When Bi3Ba4 (I-43d, no. 220) is calculated with LDA, the crystallographic density Dx is 6.938 g/cm3, the avg. NN distance rNN is 3.497 angstrom, the a is 10.40 angstrom and the average distance from the Ba site to its 9 nearest neighbors is 3.727 angstrom. When it is measured, a = 10.55 Å (diffraction). When Ga2SeTe2 (C2/m, no. 12) is calculated with PBE+D3(BJ), the crystallographic density Dx is 6.032 g/cm3, the avg. NN distance rNN is 2.599 angstrom, the a is 14.93 angstrom, the cell parameter along the b axis is 3.800 angstrom, the lattice constant c is 9.555 angstrom and the β (conventional cell) is 105.8 degrees. We ran PBE on Co2PtNi (Cmmm) and found that its crystallographic density Dx is 12.53 g/cm3, its avg. NN distance rNN is 2.560 angstrom, its a is 5.119 angstrom, its cell parameter along the b axis is 7.354 angstrom, its lattice constant c is 2.618 angstrom and its average distance from the Co site to its 12 nearest neighbors is 2.592 angstrom. We ran PBEsol on cubic perovskite strontium titanate (started as Pmmm) and found that its crystallographic density Dx is 5.152 g/cm3, its avg. NN distance rNN is 2.109 angstrom, its a is 3.896 angstrom and its shortest Ti–X distance (X any atom) is 1.948 angstrom. Experimentally, it has a density of 5110 kg/m³ (298 K) and a = 3.91 Å (cubic perovskite). When Ta2Hf (Fd-3m, no. 227) is calculated with PBEsol, the crystallographic density Dx is 15.44 g/cm3, the avg. NN distance rNN is 2.896 angstrom, the a is 7.747 angstrom and the average distance from the Ta site to its 6 nearest neighbors is 2.739 angstrom. When Pb2HfBa3O9 (P4/mmm, no. 123) is calculated with r2SCAN, the crystallographic density Dx is 8.295 g/cm3, the avg. NN distance rNN is 2.282 angstrom, the a is 4.248 angstrom, the lattice constant c is 12.74 angstrom and the average distance from the Pb site to its 4 nearest neighbors is 2.124 angstrom. When LiSr (Pm-3m, no. 221) is calculated with PBEsol, the crystallographic density Dx is 2.128 g/cm3, the avg. NN distance rNN is 3.633 angstrom, the a is 4.195 angstrom and the average distance from the Li site to its 8 nearest neighbors is 3.633 angstrom. When CoCdO3 (P4/mmm, no. 123) (started as P4/mmm) is calculated with PBEsol, the crystallographic density Dx is 7.114 g/cm3, the avg. NN distance rNN is 1.985 angstrom and the shortest Co–X distance (X any atom) is 1.802 angstrom. When Al2GaAuSb4 (Cm, no. 8) is calculated with r2SCAN, the crystallographic density Dx is 5.726 g/cm3, the avg. NN distance rNN is 2.653 angstrom, the a is 14.64 angstrom, the cell parameter along the b axis is 4.323 angstrom, the lattice constant c is 7.531 angstrom and the β (conventional cell) is 100.6 degrees. When SiGa (I-4m2, no. 119) is calculated with LDA, the crystallographic density Dx is 4.956 g/cm3, the avg. NN distance rNN is 2.572 angstrom, the a is 4.970 angstrom, the lattice constant c is 2.653 angstrom and the average distance from the Ga site to its 6 nearest neighbors is 2.599 angstrom. We ran PBEsol on Ta2LaLuO8 (P2, no. 3) and found that its crystallographic density Dx is 8.828 g/cm3, its avg. NN distance rNN is 1.987 angstrom, its a is 5.153 angstrom, its cell parameter along the b axis is 5.534 angstrom, its lattice constant c is 5.338 angstrom and its β (conventional cell) is 96.68 degrees. We ran PBEsol on SnTeO5 (Amm2, no. 38) and found that its crystallographic density Dx is 5.473 g/cm3, its avg. NN distance rNN is 1.910 angstrom, its a is 3.828 angstrom, its cell parameter along the b axis is 3.926 angstrom, its lattice constant c is 13.18 angstrom and its average distance from the Te site to its 6 nearest neighbors is 1.939 angstrom. When Zr2NbAlH6 (Amm2, no. 38) (at 1.5 GPa) is calculated with rVV10, the crystallographic density Dx is 5.030 g/cm3, the avg. NN distance rNN is 1.978 angstrom and the average distance from the Al site to its 8 nearest neighbors is 2.265 angstrom. We ran PBE on Al3YN4 (C2/m, no. 12) and found that its crystallographic density Dx is 4.487 g/cm3, its avg. NN distance rNN is 2.034 angstrom, its a is 9.968 angstrom, its cell parameter along the b axis is 3.006 angstrom, its lattice constant c is 5.627 angstrom and its β (conventional cell) is 97.39 degrees. We ran PBE on aluminum arsenide (-0.5% biaxial strain in the (001) plane) and found that its crystallographic density Dx is 3.613 g/cm3, its avg. NN distance rNN is 2.478 angstrom, its shortest As–neighbor distance in the first coordination shell is 2.478 angstrom, its longest center-to-vertex distance in the As coordination polyhedron is 2.478 angstrom and its ε⊥ (normal to the (001) plane) is 0.470 %. Experiment gives unstrained AlAs (F-43m) a density of 3.729 g/cm³ (300 K). When GaNaOS (P3m1, no. 156) is calculated with PBEsol, the crystallographic density Dx is 3.456 g/cm3, the avg. NN distance rNN is 2.145 angstrom, the a is 3.372 angstrom, the lattice constant c is 6.868 angstrom and the average distance from the Na site to its 4 nearest neighbors is 2.530 angstrom.